Computed values

rhombohedral La2MgO6Si (#148) by DFT-PBEsol (remark: without LO-TO splitting) => highest zone-center phonon 759 cm-1
LaAuSTe (R-3m) by rVV10 (remark: without LO-TO splitting) => highest zone-center phonon 240 cm-1
tetragonal ordered Mg0.5Cd0.5Te (#115), biaxial ε_∥ = +3%, (001) plane by DFT-r2SCAN (remark: without LO-TO splitting) => highest zone-center phonon 241 cm-1
Ag3TaS3Se (R3m) by DFT-r2SCAN (remark: without LO-TO splitting) => highest zone-center phonon 396 cm-1
Mg2AgGaTe4 (I-42m) by DFT-HSE06 (remark: without LO-TO splitting) => highest zone-center phonon 259 cm-1
CsCu2BiCl6 (R-3) by DFT-r2SCAN (remark: without LO-TO splitting) => highest zone-center phonon 271 cm-1
HfTi3CN (Amm2) by DFT-HSE06 (remark: without LO-TO splitting) => highest zone-center phonon 691 cm-1
BCT-zinc oxide by DFT-PBEsol (remark: without LO-TO splitting) => highest zone-center phonon 572 cm-1 [observed: ZnO (P63mc): highest zone-centre phonon = 552 cm⁻¹ (the silent B1 mode, at 10 K, by inelastic neutron scattering, on a single crystal)]